Simulation summary

With DFT (PBE), we obtain for CrB-type CoY an atomic volume of 20 Å3/atom.

Calculations on V2MgO4 (space group I41/amd) with DFT (r2SCAN) yield an atomic volume of 11 Å3/atom. When V2MgO4 (Fd-3m) is measured, the volume is 10.66 Å³/atom (diffraction).

Calculations on BiPbPd2 (space group Cm) with DFT (r2SCAN) yield an atomic volume of 21 Å3/atom.

Calculations on perovskite TaNdON2 with DFT (PBE) yield an atomic volume of 13 Å3/atom.

With optB86b-vdW, we obtain for Pt2Te3 (space group R-3c) (NM calculation) an atomic volume of 25 Å3/atom. In the lab, Pt2Te3 (R-3m) shows a volume of 23.54 Å³/atom (diffraction).

With DFT (r2SCAN), we obtain for CuLi3O2 (space group P42/mnm) an atomic volume of 11 Å3/atom.

Calculations on Cr2CsNS2 (space group Pmm2) with DFT (PBE) yield an atomic volume of 19 Å3/atom.

Calculations on Rb3As2Cl9 (space group P-3m1) with r²SCAN+rVV10 yield an atomic volume of 28 Å3/atom.

With r²SCAN+rVV10, we obtain for MnGeTe2 (space group P4/nmm) an atomic volume of 28 Å3/atom.

With PBE+D3, we obtain for C4O2N4S2 (space group C2/m) an atomic volume of 14 Å3/atom.

With r²SCAN+rVV10, we obtain for LaNBr (space group C2/m) an atomic volume of 24 Å3/atom.

With r²SCAN+U, we obtain for ZrNiCl6 (space group R-3) an atomic volume of 23 Å3/atom.

With DFT (r2SCAN), we obtain for Mn2Mg5O8 (space group Immm) an atomic volume of 10 Å3/atom.

With r²SCAN+U, we obtain for VCuF7 (space group Imma) an atomic volume of 14 Å3/atom.

Calculations on CrLi2O3 (space group P2/c) with r²SCAN+U yield an atomic volume of 10 Å3/atom.

With r²SCAN+U+rVV10, we obtain for Cr2CsCl4F3 (space group I41/amd) an atomic volume of 20 Å3/atom.